DFT results

| Compound | Space group | System | Theory | Remark | Result | observed |
|---|---|---|---|---|---|---|
| BeO | P42/mnm | +4.5% uniaxial strain along [100], other dimensions held | LDA | - | lowest optical phonon at the zone centre (negative if imaginary) 197.6 cm⁻¹; mean electronic relative permittivity 3.027; long-wavelength refractive index (mean over directions) 1.740 | unstrained BeO (P63mc): electronic permittivity = 2.93 (infrared Lorentz oscillator parameter); unstrained BeO (hexagonal, P63mc): refractive index = 1.719 (293 K) |
| Ag2ZnSiS4 | Pmn21 | - | HSE06 | - | calculated band gap 2.59 eV | Ag2ZnSiS4 (monoclinic, Pc): band gap = 3.28 eV (direct) |
| Zn2Hg2Se3Te | P3m1 | on the lattice of Cd2Hg2Se3Te | r2SCAN+rVV10 | - | calculated band gap 0.00 eV | - |
| orthorhombic AlKRbF5 | Pmmm, No. 47 | +4.5% [010]/[100] shear strain | r2SCAN+D3(BJ) | without LO-TO splitting | highest zone-center phonon frequency 639 cm⁻¹ | - |
| tetragonal Cu2RhMg | P4/mmm, No. 123 | - | LDA | - | density of states within about 0.2 eV of the Fermi level 0.518 states/eV per atom; mean Fermi velocity 4.673 10⁵ m/s | - |
| monoclinic Al3Ga2S8 | C2/m, No. 12 | - | MACE-MPA-0 (machine-learned potential) | without LO-TO splitting | highest zone-center phonon frequency 362 cm⁻¹ | - |
| hexagonal Zn6TiSc2 | P6/mmm, No. 191 | - | rVV10 | doubtful: it includes the strain energy of another functional's geometry | formation energy -0.28 eV per atom | - |
| rhombohedral AsAt3 | R-3, No. 148 | external pressure of 3 GPa | HSE06+D3 | without LO-TO splitting | highest zone-center phonon frequency 195 cm⁻¹ | - |
| La2Rh3Ge | R-3m | - | PBEsol | - | elastic constant C33 263.9 GPa; elastic constant C44 12.88 GPa; Drude plasma energy (mean over directions) 4.355 eV; Drude plasma energy (in the basal plane) 3.842 eV; Drude plasma energy (along c) 5.233 eV; resistivity times mean free path, ρλ (mean over directions) 13.80 10⁻¹⁶ Ω m² | - |
| RbLiGa2S4 | I-4 | - | r2SCAN | - | volume 23.8 Å³ per atom | - |
| rhombohedral Zn3Cd2Se3Te2 | R3m, No. 160 | +1% biaxial strain parallel to (11-20), zero out-of-plane strain | Stillinger-Weber (force field) | without LO-TO splitting | highest zone-center phonon frequency 306 cm⁻¹ | - |
| tetragonal Cu2BeCl4 | I-42m, No. 121 | - | PET-OMat-S+D3(BJ) (machine-learned potential) | - | elastic constant C44 20.20 GPa; Poisson's ratio (Hill average) 0.344; longitudinal speed of sound in a polycrystal 3.865 km/s; transverse speed of sound in a polycrystal 1.886 km/s; elastic Debye temperature 234.9 K | - |
| Mg2Zn3SSe4 | R3m | +1.6% biaxial strain in the (10-10) plane | HSE06 | - | calculated band gap 2.46 eV | - |
| trigonal AlIn5N3As3 | P3m1, No. 156 | - | PET-OMat-S (machine-learned potential) | - | shear modulus (Hill average) 27.64 GPa; Young's modulus (Hill average) 73.45 GPa; elastic constant C11 108.0 GPa; elastic constant C12 49.04 GPa; elastic constant C13 47.48 GPa; elastic constant C33 142.6 GPa | - |
| rhombohedral Al5P2AsSb2 | R3m, No. 160 | (0001) in-plane biaxial strain of -2% | HSE06 | - | volume 23.6 Å³ per atom | - |
| Ca2Sn3Al | Cm | on the lattice of Ca2Ga3Al | r2SCAN | without LO-TO splitting | highest zone-center phonon frequency 348 cm⁻¹ | - |
| triclinic GaAlIn2Se6 | P1, No. 1 | external pressure of 8 GPa | PBEsol | - | lowest optical phonon at the zone centre (negative if imaginary) 43.34 cm⁻¹ | - |
| alpha-BFO | - | (0001) in-plane biaxial strain of -3% | r2SCAN | - | volume 12.0 Å³ per atom | unstrained BiFeO3 (R3c): volume = 12.40 Å³/atom (10 K, diffraction) |
| zinc silicate-II | - | - | PBEsol | - | volume 11.3 Å³ per atom | Zn2SiO4 (R-3): volume = 12.42 Å³/atom (diffraction) |
| tetragonal Pd2PtMg | P4/mmm, No. 123 | +2% biaxial strain parallel to (001), zero out-of-plane strain | PET-OMat-S (machine-learned potential) | - | energy relative to the unstrained cell 10.73 meV/atom; mean in-plane stress, positive in tension 5.200 GPa | - |
| tetragonal CoNiCu2 | P4/mmm, No. 123 | - | HSE06 | - | density of states within about 0.4 eV of the Fermi level 0.250 states/eV per atom; spin polarisation near the Fermi level -8.19 %; largest spin moment on one atom 2.433 μB | - |
| tetragonal MnRb2Cl4Br2 | I4/mmm, No. 139 | - | AM05+U+SOC | doubtful: the gap is so narrow that the bands may be inverted | mean electron effective mass 0.75 electron masses | - |
| tetragonal RaBaTe6 | P-4, No. 81 | - | HSE06 | - | calculated band gap 1.20 eV | - |
| triclinic CdRbSbBr3Cl3 | P1, No. 1 | +0.8% strain applied along the [100] axis | SCAN | - | calculated band gap 3.38 eV | - |